| Crystal | Symmetry | System | observed | Functional | Remark | Result |
|---|---|---|---|---|---|---|
| HfZr3S3Se5 | Cm | - | - | HSE06+D3 | - | lattice constant a 25.78 Å; lattice constant b 3.724 Å; lattice constant c 6.436 Å; density 5.229 g/cm³; mean distance to the nearest neighbour 2.597 Å; β of the conventional cell 104.2 ° |
| monoclinic ZrO₂ | P2₁/c | - | smallest direct gap = 5.3 eV (monoclinic, electron energy loss spectroscopy) | rev-vdW-DF2 | - | calculated smallest direct gap 3.679 eV |
| tetragonal GaRu₂Sc₃ | P4/mmm | (001) in-plane biaxial strain of +2%, no out-of-plane cell relaxation | - | r2SCAN | - | mean distance to the nearest neighbour 2.804 Å; shortest distance from Sc to its first shell of neighbours 2.755 Å; longest distance from Sc to its first shell of neighbours 3.560 Å |
| orthorhombic TaRb₃SeTe₃ | Cmc2₁ | Cm configuration, 40% heteroatomic pairs | - | HSE06 | - | volume 42.8 Å³ per atom |
| hexagonal WS₂ | P6̄m2 | at 4.5 gigapascals | - | HSEsol | - | electron effective mass 0.50 electron masses |
| trigonal Ga₂AlCo₂ | P3̄m1 | with the lattice vectors of Co₂AlSi₂ | - | r2SCAN | - | density of states within about 0.2 eV of the Fermi level 0.688 states/eV per atom; shear modulus (Hill average) 100.9 GPa; Young's modulus (Hill average) 265.2 GPa; elastic constant C11 364.6 GPa; elastic constant C12 171.7 GPa; elastic constant C13 129.6 GPa |
| wurtzite GeC | - | - | - | PBEsol | - | static dielectric constant 11.0 |
| triclinic RuZr₆Se | P1̄ | - | - | SOGGA | - | density of states within about 0.2 eV of the Fermi level 0.769 states/eV per atom |
| monoclinic ordered Cs₀.₅Rb₀.₂₅K₀.₂₅CdP | C2/m | +2% isotropic strain within the (010) plane | - | HSE06 | - | calculated smallest direct gap 0.838 eV |
| cubic InAu₆O₈ | Fm3̄m | - | - | MACE-MPA-0 (machine-learned potential) | without LO-TO splitting | highest zone-center phonon 482 cm⁻¹ |
| orthorhombic Rb₂GeClBr₃ | Immm | - | - | PBEsol | - | calculated band gap 1.07 eV |
| monoclinic ZrCrN₂ | C2/m | parallel magnetic moments | - | HSE06 | - | largest spin moment on one atom 2.539 μB |
| rhombohedral CrNaTe₂ | R3̄m | - | - | LDA | - | largest spin moment on one atom 3.074 μB |
| monoclinic Sn₂Cd₃Se₂Te₃ | C2/m | +1.5% isotropic strain within the (001) plane | - | r2SCAN+SOC | - | calculated band gap 0.00 eV |
| rock-salt HgS | Fm3̄m | - | HgS (F-43m): volume = 25.05 Å³/atom (diffraction) | OFR2 | - | volume 20.7 Å³ per atom |
| tetragonal Sn₃Y | P4/mmm | with the lattice vectors of NpSn₃ | - | r2SCAN | - | calculated band gap 0.00 eV |
| orthorhombic Lu₂Ba₂O₅ | Ima2 | - | - | r2SCAN | doubtful | hole mass (harmonic mean over directions) 0.899 m_e |
| rhombohedral CsLaSeTe | R3m | - | - | r2SCAN | - | bulk modulus 30 GPa |
| orthorhombic CoHfSi | Pnma | -1.2% isotropic strain within the (001) plane | - | PET-OMat-S (machine-learned potential) | - | energy relative to the unstrained cell 3.666 meV/atom; mean in-plane stress, positive in tension -3.386 GPa |
| hexagonal Au₅W | P6̄2m | +2.4% isotropic strain within the (0001) plane | - | vdW-DF | - | density of states within about 0.2 eV of the Fermi level 0.644 states/eV per atom; energy relative to the unstrained cell 13.28 meV/atom; mean in-plane stress, positive in tension 4.447 GPa |
| trigonal PbCd₅S₃Se₃ | P3m1 | - | - | rev-vdW-DF2 | - | volume 29.5 Å³ per atom |
| tetragonal Co₄N₃ | I4/mmm | - | - | PBEsol | - | density 8.115 g/cm³; mean distance to the nearest neighbour 1.921 Å; lattice constant a 3.854 Å; lattice constant c 7.652 Å; mean distance from the Co site to its first shell of neighbours 1.941 Å |
| V3MoC4 | P4/mmm | on the lattice of V3CrC4 | - | HSE06 | - | bulk modulus 456 GPa |
| cubic Fe₇Ge | Fm3̄m | - | - | PBEsol | - | density of states within about 0.2 eV of the Fermi level 0.981 states/eV per atom; spin polarisation near the Fermi level -30.90 %; largest spin moment on one atom 2.345 μB |
| rhombohedral Pb₂AgLiCl₆ | R3 | - | - | r2SCAN | - | onset of strong absorption (10 per μm) 3.925 eV; reflectance at 589 nm 12.79 %; refractive index at 589 nm 2.114; extinction coefficient at 589 nm 0.000; refractive index at 193 nm 1.869; extinction coefficient at 193 nm 1.394 |
| Pb4STe3 | R-3m | - | - | PET-MAD-S 1.6 (machine-learned potential) | - | volume 32.8 Å³ per atom |
| orthorhombic Al₃CuPt₄ | Pmmm | at 1.5 gigapascals | - | HSE12s | - | calculated band gap 0.00 eV |
| B4P3As | Amm2 | - | - | revTPSS | - | calculated smallest direct gap 1.142 eV |
| monoclinic TiMg₈Si₃S₁₆ | Pm | - | - | GW (G₀W₀@r2SCAN) | - | calculated band gap 4.05 eV |
| tetragonal ordered Sr₀.₅Ca₀.₅Se₂ | P4/nbm | - | - | HSE06 | doubtful: two programs disagree under PBEsol | extinction coefficient at 589 nm 0.000 |
| rhombohedral TiCaCl₆ | R3̄ | - | - | LDA | - | shear modulus (Hill average) 15.68 GPa; Young's modulus (Hill average) 41.05 GPa; elastic constant C11 58.33 GPa; elastic constant C12 22.07 GPa; elastic constant C13 26.14 GPa |
| monoclinic Ga₆As₃Sb₂Bi | C2/m | with the lattice vectors of Sc₆As₃Sb₂Bi | - | r2SCAN | - | mean distance to the nearest neighbour 2.754 Å; mean distance from the Ga site to its 6 nearest neighbours 2.859 Å |